First-principles data

Calculations on Ba2UAg2S5 [C2/m, #12] with HSE06 hybrid DFT yield a total magnetic moment per atom of 0.20 μ_B/atom.

With HSE12s, we obtain for tetragonal rutile VO2 (sheared by +3.38% between the [110] and [001] axes) a total magnetic moment per atom of 0.33 μ_B/atom.

Calculations on VNiSb [P63/mmc, #194] with PBEsol+SOC yield a total magnetic moment per atom of 0.37 μ_B/atom.

Calculations on HfZrTi2V2Ru2 [P-4m2, #115] with rVV10 (remark: not the ground state) yield a total magnetic moment per atom of 0.51 μ_B/atom.

Calculations on CoCuSn [I4mm, #107] (under 8 GPa pressure) with DFT-LDA yield a total magnetic moment per atom of 0.19 μ_B/atom.

Calculations on VIr [Pm-3m, #221] with r2SCAN+SOC yield a total magnetic moment per atom of 0.95 μ_B/atom.

Calculations on Fe2Ga2O5 [P-3m1, #164] (antiferromagnetic order between adjacent (11-20) planes) with DFT-LDA yield a total magnetic moment per atom of 0.00 μ_B/atom.

With GAM, we obtain for NiVO4 [Imma] (-2.4% biaxial strain in the (001) plane) a total magnetic moment per atom of 0.17 μ_B/atom.

With DFT (PBEsol), we obtain for InMnVF6 [P312, #149] (uniaxial strain ∥ [11-20]: -3.6%, transverse dimensions constant) a total magnetic moment per atom of 0.78 μ_B/atom.

With DFT (PBEsol), we obtain for YFeCd5 [P4/mmm] (-1.6% biaxial strain in the (110) plane) (remark: not the ground state) a total magnetic moment per atom of 0.00 μ_B/atom.

With OFR2, we obtain for Cr2PdTe6 [P-31m, #162] (+1% strain applied along the [11-20] axis) a total magnetic moment per atom of 0.58 μ_B/atom.

With DFT-LDA, we obtain for SrCuO2 [Cmcm, #63] (-2% strain applied along the [010] axis) a total magnetic moment per atom of 0.00 μ_B/atom.

Calculations on Ba2LaRuO6 [R-3] (+3% uniaxial strain along [0001]) with mBJ yield a total magnetic moment per atom of 0.30 μ_B/atom.

Calculations on Bi2RuAlO6 [R-3m, #166] with DFT (PBEsol) yield a total magnetic moment per atom of 0.10 μ_B/atom.

With mBEEF, we obtain for D019 Fe3Ge [P63/mmc] (spins up-down-up-down) a total magnetic moment per atom of 0.00 μ_B/atom. As measured, Fe3Ge (P63/mmc) has a net moment of 1.64 μB/atom (give or take 0.09, at 5 K, by vibrating-sample magnetometry, on a polycrystal).

With r2SCAN meta-GGA, we obtain for TaIrCo4 [F-43m] (+1.5% biaxial strain in the (001) plane) a total magnetic moment per atom of 1.25 μ_B/atom.